DFT results

cubic Nb6MnRh in Pm-3 by DFT (r2SCAN) => largest magnetic moment from the spin density integrated over an atomic sphere 3.31 μB
RbPbYCl6 in P-31c by r²SCAN+rVV10 => zz component of the Rb electric-field-gradient tensor in its principal axis system 0.73 ×10²¹ V/m², rubidium electric field gradient (EFG) asymmetry parameter 0.00, magnitude of e²qQ/h at the Rb site 2.37 MHz, position of the highest-frequency peak in the rubidium NQR spectrum 1.18 MHz, zz component of the Pb electric-field-gradient tensor in its principal axis system 5.08 ×10²¹ V/m², lead electric field gradient (EFG) asymmetry parameter 0.00
NaBa3Eu3Si6O20 in Ama2 by DFT (r2SCAN) => silicon 3p occupation number per atom 0.9, VBM-referenced center of mass of the occupied Si 3p partial DOS -4.37 eV, oxygen 2p occupation number per atom 5.1, VBM-referenced center of mass of the occupied O 2p partial DOS -2.67 eV
YMg9Pd2 in I41/amd by DFT (r2SCAN) => bare intraband plasma frequency ħω_p 3.61 eV, minimum unscreened plasma energy over polarizations 3.46 eV, first (lowest) plasmon energy 11.01 eV, Q_LSP (−ε′/ε″) at 633 nm 1.1, absorptance averaged over the solar spectrum in the opaque limit 27 %, T_lum (film thickness 10 nm) 32 %
rhombohedral AgTi4Se8 in R-3m by DFT (r2SCAN) => logarithmic derivative of the magnetic moment with respect to volume 3.37, inverse volume compressibility 33.1 GPa
monoclinic C6H6Br2O3 in C2/c by r²SCAN+rVV10 => mean atomic volume 12.0 Å^3/atom [expt.: volume 12.82 Å³/atom (293 K, diffraction)]
monoclinic Mn2As3 in C2/m by DFT (r2SCAN) => elastic constant C46 -4.7 GPa
hexagonal SrIr3Al2 in P6/mmm by DFT (r2SCAN) => total DOS at the Fermi energy calculated with SOC 0.63 per eV per atom
monoclinic K2Ag4Se3 in C2/m by DFT (r2SCAN) => elastic constant C11 43.8 GPa, elastic constant C12 24.7 GPa, elastic constant C13 22.0 GPa, elastic constant C22 67.1 GPa, elastic constant C23 21.1 GPa, elastic constant C33 52.2 GPa
Nb10Ga6N in P-31m by DFT (r2SCAN) => ε_2 at 3 eV excluding the intraband (Drude) term 16, ε_2 at 5 eV excluding the intraband (Drude) term 10
monoclinic Pd4Au3Sb2 in C2/m, Sb-121 Mossbauer data by DFT (r2SCAN) => antimony isomer shift referenced to InSb -0.71 mm/s, e²qQ for Sb -5.45 mm/s, zz component of the Sb electric-field-gradient tensor in its principal axis system 12.4 ×10²¹ V/m², antimony electric field gradient (EFG) asymmetry parameter 0.01
Sr4Ag3Al in Pmm2 by DFT (r2SCAN) => average Bader volume of Sr 24.0 Å³, average Bader volume of Ag 41.0 Å³, average Bader volume of Al 38.9 Å³